Calculated properties

Task: estimate the HSE12s result for CaZnP (C2/m).
Answer: computed direct band gap 1.294 eV, directional harmonic mean hole mass ⟨1/m_h*⟩⁻¹ 0.725 m0, isotropic shear modulus μ (Hill approximation) 33.87 GPa, aggregate Young's modulus Y (VRH) 85.43 GPa, Poisson's ratio (Hill) 0.261 and polycrystalline longitudinal sound velocity 5.467 km s⁻¹

Task: estimate the HSE06 result for Hf2TiSiO8 (I-4m2) (under 3 GPa).
Answer: computed direct band gap 5.577 eV

Q: What does HSE06 give for YAuSe2 (C2/m)?
A: The computed direct band gap is 3.274 eV, the directional harmonic mean hole mass ⟨1/m_h*⟩⁻¹ is 0.418 m0, the isotropic shear modulus μ (Hill approximation) is 10.18 GPa, the aggregate Young's modulus Y (VRH) is 28.58 GPa, the Poisson's ratio (Hill) is 0.404 and the polycrystalline longitudinal sound velocity is 3.238 km s⁻¹.

Q: What does PBE0 give for half-Heusler TiIrAs (F-43m) (+1% biaxial strain in the (001) plane)?
A: The computed direct band gap is 2.112 eV.

Q: What does r2SCAN+D3(BJ)-ATM give for VNO2F6 (Cmmm) (under 2 GPa)?
A: The computed direct band gap is 3.551 eV.

Q: What does HSE06 give for K2Ti2O5 (C2/m)?
A: The computed direct band gap is 5.064 eV.

Task: estimate the GW (G0W0 from r2SCAN) result for CsBrI2 (R-3m).
Answer: computed direct band gap 3.712 eV

Task: estimate the r2SCAN-L result for SrInClBr2 (P21/m).
Answer: computed direct band gap 3.146 eV

Task: estimate the LMBJ result for Ba3Sr4O7 (Immm) (uniaxial strain ε = -1.2% along [001]).
Answer: computed direct band gap 4.155 eV

Q: What does rSCAN give for In2AlP2As (I-4m2)?
A: The computed direct band gap is 1.321 eV.

Task: estimate the HSE06 result for GaAl3B2As6 (P3m1).
Answer: computed direct band gap 0.958 eV

Q: What does PBEsol give for HfSnGe2O8 (P2/m)?
A: The computed direct band gap is 1.367 eV.

Task: estimate the HSE06 result for InAlBP3 (Cm) (-1.2% uniaxial strain along [010]).
Answer: computed direct band gap 1.360 eV

Q: What does HSE06 give for LaCuOTe (P4/nmm) (same cell size and shape as AcCuOTe)?
A: The computed direct band gap is 2.401 eV.
Measurements on unstrained LaCuOTe (P4/nmm) find a band gap of 2.31 eV (293 K, optical absorption edge).

Q: What does HSEsol give for Al3Ga3P4As2 (P3m1)?
A: The computed direct band gap is 2.160 eV.

Task: estimate the LAK result for 33R-SiC.
Answer: computed direct band gap 4.018 eV
Experiment gives SiC (3C, F-43m) a smallest direct gap of 5.8 eV (X5v-X1c critical point transition, assigned with band calculation, reflectivity).

Q: What does HSE06+D3 give for NaGaP2Se3S3 (P1)?
A: The computed direct band gap is 2.600 eV.

Q: What does r2SCAN+D3(BJ) give for ordered Ga0.2Al0.8Sb (I-4)?
A: The computed direct band gap is 1.679 eV.
Experiment gives Ga0.2Al0.8Sb (alloy, F-43m) a band gap of 1.49 eV (300 K, cast ingot, p-type 8.6e17 to 2.8e18 cm-3, optical).

Task: estimate the HSE06 result for Cd2Hg5Te7 (R3m) (same cell size and shape as Mg2Hg5Te7).
Answer: computed direct band gap 0.232 eV

Task: estimate the r2SCAN result for Ag3AlGa2O6 (C2/m) (uniaxial strain ∥ [001]: +2%, transverse dimensions constant).
Answer: computed direct band gap 1.397 eV

Q: What does PBEsol+D3(BJ) give for Cd2HgTe3 (Imm2) (remark: doubtful: the gap is so narrow that the bands may be crossed or inverted)?
A: The computed direct band gap is 0.103 eV.

Task: estimate the MS2 result for GaAlPSb (P-4m2).
Answer: computed direct band gap 0.739 eV

Task: estimate the TASK result for ordered Mg0.5Zn0.5O (P6_3mc).
Answer: computed direct band gap 3.276 eV
In the lab, Mg0.5Zn0.5O (alloy, P63mc) shows a band gap of 4.5 eV (film).

Q: What does sX-LDA give for Rb2HgSe2 (I4/mmm) (same cell size and shape as K2HgSe2)?
A: The computed direct band gap is 2.055 eV.